Formula	Space group	Case	Functional	Remark	Result	experiment
NiPt	#10	+1% uniaxial strain parallel to [001]	PBEsol	-	density of states within about 0.4 eV of the Fermi level 1.482 states/eV per atom; spin polarisation near the Fermi level -40.84 %; largest spin moment on one atom 0.752 μB; energy relative to the unstrained cell 0.973 meV/atom; uniaxial stress, positive in tension 2.457 GPa	unstrained Ni0.5Pt0.5 (alloy, Fm-3m): ordered moment = 0.28 μB (for Ni, magnetic diffuse neutron scattering)
Y3FeMg5	P-62m	-	SOGGA	not the ground state	formation energy 0.09 eV per atom	-
Rb4MoS4	#215	-	PBEsol	-	largest spin moment on one atom 1.339 μB	-
HfTiP	P-62m	-1% uniaxial strain along [11-20]	r2SCAN	-	density of states within about 0.2 eV of the Fermi level 0.812 states/eV per atom; energy relative to the unstrained cell 1.208 meV/atom; uniaxial stress, positive in tension -2.473 GPa	-
InB3NP3	Pm	on the lattice of GaB3NP3	optB88-vdW	-	density of states within about 0.2 eV of the Fermi level 0.152 states/eV per atom	-
SrGaSiH	P3m1	+2.4% biaxial strain in the (10-10) plane, other dimensions held	SOGGA	doubtful: the differences between the cells may be largely numerical noise or rounding; without LO-TO splitting	highest zone-center phonon frequency 1083 cm⁻¹	-
Ag3GeTe4	Pmn21	-	PBEsol	-	formation energy -0.01 eV per atom	-
Nb2WTe6	C2/m	-	r2SCAN+D3(BJ)	-	volume 26.6 Å³ per atom	-
HgCd6Te7	#119	-	Stillinger-Weber (force field)	-	lowest optical phonon at the zone centre (negative if imaginary) 27.22 cm⁻¹	-
CoNi2Sn	P4/mmm	-	optB88-vdW+SOC	-	net magnetic moment 0.27 μB per atom	-
BeZnHg3Te5	#6	-1% equibiaxial strain in (001)	PBEsol	-	volume 30.3 Å³ per atom	-
GeBrF3	#36	at a pressure of 3 GPa	optB88-vdW	-	mean electron effective mass 0.50 electron masses	-
AlAsS4	I-4	-	LDA	-	formation energy -0.49 eV per atom	-
Ba2Zn7Al	#115	-	PET-OMat-S (machine-learned potential)	without LO-TO splitting	highest zone-center phonon frequency 217 cm⁻¹	-
SrH2S2	#164	-	LDA	-	calculated band gap 2.95 eV	-
Sc2AsSb	#74	-	MACE-MPA-0 (machine-learned potential)	-	formation energy -1.11 eV per atom	-